Calculated properties

When cubic ordered PbSe0.25S0.75 [Pm-3m, No. 221] ((001) biaxial strain, ε = +2.4%) is calculated with PBE, the theoretical minimum direct energy gap is 0.500 eV.
We ran PBE0 on cubic AlF3 and found that its theoretical minimum direct energy gap is 11.64 eV. When AlF3 (R-3c) is measured, the band gap is 11.0 eV (approximate value).
We ran PBE on GaSe [P-6m2] and found that its theoretical minimum direct energy gap is 0.776 eV. Experimentally, it has a smallest direct gap of 2.03 eV (ε, single crystal, 300 K, from excitonic lineshape fit to absorption edge, E perpendicular to c, optical absorption).
We ran WC on tetragonal ordered In0.5Al0.5P [P-4m2, No. 115] ((001) biaxial strain, ε = +1%) and found that its theoretical minimum direct energy gap is 1.305 eV. As measured, In0.5Al0.5P (zincblende random alloy, F-43m) has a smallest direct gap of 2.6 eV (film, low-temperature optical absorption).
We ran HSE03 on hexagonal AlN [P-6m2, No. 187] and found that its theoretical minimum direct energy gap is 2.989 eV. Experiment gives AlN (F-43m) a smallest direct gap of 5.93 eV (film, spectroscopic ellipsometry).
When monoclinic CO2 [C2, No. 5] is calculated with PBE, the theoretical minimum direct energy gap is 7.559 eV.
We ran PBE on BiP4TaO10 [Pc] and found that its theoretical minimum direct energy gap is 1.407 eV.
When ScNbO4 [P-4m2] is calculated with revPBE, the theoretical minimum direct energy gap is 2.230 eV. When ScNbO4 (monoclinic wolframite-type, P2/c) is measured, the band gap is 4.8 eV (powder, UV-vis diffuse reflectance).